* cubic spinel calcium ferrite: r²SCAN+U theoretical min. direct gap 2.45 eV; vs experiment: CaFe2O4 (Pnma): band gap = 1.9 eV (p-type)
* GdCuO3 [Pnma]: HSE06 hybrid DFT formation energy -2.0 eV per atom
* In2N2Ti3Zr [P3m1]: r²SCANh max. atomic moment 0.09 Bohr magnetons, magnetic polarization J 0.03 T
* (001) Gd2Os surface [Pnma]: r²SCAN+rVV10 WF 3.0 eV
* nordenskiöldine (B2CaO6Sn): r²SCAN+rVV10 volume 11 Å^3/atom; vs experiment: volume = 10.96 Å³/atom (diffraction)
* La3ZrIn12 [P4/mmm], (114) surface: RPBE energy of nitrogen adsorption with the revised Perdew–Burke–Ernzerhof (RPBE) functional 0.08 eV
* Zr2I3Br [Pmn21]: r2SCAN meta-GGA volume 33 Å^3/atom
* (103) BiCu2La3O8 surface [P4mm]: r2SCAN meta-GGA E_surf 0.8 J/m^2
* AlCaPt2Si [P4/nmm], neutral missing Al atom: r2SCAN meta-GGA change in total cell magnetization due to one vacancy 0.00 Bohr magnetons
* (010) Pt7Rh16Ru surface [Cm]: r2SCAN meta-GGA E_surf 2.5 J/m^2
* La2ZnFeO6 [C2/m], (31-1) surface: r2SCAN meta-GGA E_surf 1.0 J/m^2
* (101) Au2CdGeS2Te2 surface [C2]: r2SCAN meta-GGA (remark: on (101), next to Au) dissociation barrier of adsorbed H2 (r2SCAN) 0.63 eV, Ea(H2(g) dissociative adsorption, r2SCAN) 0.555 eV, E_ads(dissociated H2, adjacent fragments, r2SCAN) 0.33 eV, ETS for H2 dissociation in r2SCAN 0.56 eV
* Ag16Cd7TcSi8O32 [P1]: HSEsol volume 13 Å^3/atom
* 3R-niobium diselenide: rev-vdW-DF2 elongation of the equilibrium crystal shape 1, particle flatness (Wulff model) 3.88, Wulff area ratio A_{hkl}/A_total for the dominant form 52 %, average surface energy γ_avg of the Wulff particle 0.44 J/m^2, formation energy ΔEf for a 5 nm crystallite -0.766 eV per atom, sphericity Ψ of the equilibrium particle shape 0.69
* Ca5Cr3O12 [Pnma]: HSE06 hybrid DFT theoretical band gap Eg 0.0 eV
* InV2 [P4/nmm]: r2SCAN meta-GGA net magnetic moment μ 0.0 Bohr magnetons per atom
* Ag3Te4Ti [P-43m]: r2SCAN meta-GGA net magnetic moment μ 0.0 Bohr magnetons per atom
* erlichmanite (osmium disulfide): r²SCAN+rVV10 net magnetic moment μ 0.0 Bohr magnetons per atom
* ordered Ga0.75Al0.25N [Pm]: r2SCAN meta-GGA bulk elastic modulus 201 GPa
* Cu2Te3Zr [C2/m]: GGA-PBEsol volumetric mass density 6.92 g cm⁻³, formation energy ΔEcp relative to the most competing phases -13 meV per atom, density of states at the Fermi level 0.07 per eV per atom
* CuLuO8W2 [P2/c]: r2SCAN meta-GGA net magnetic moment μ 0.0 Bohr magnetons per atom
* chalcopyrite copper gallium sulfide [I-42d]: r²SCAN+rVV10 net magnetic moment μ 0.0 Bohr magnetons per atom
* rocksalt zirconium carbide [Fm-3m]: DFT-LDA bulk elastic modulus 248 GPa; vs experiment: bulk modulus = 223 GPa (rock salt, single crystal, from measured single-crystal elastic constants)
* CdCsLuTe3 [Cmcm]: HSE06 hybrid DFT formation energy -1.2 eV per atom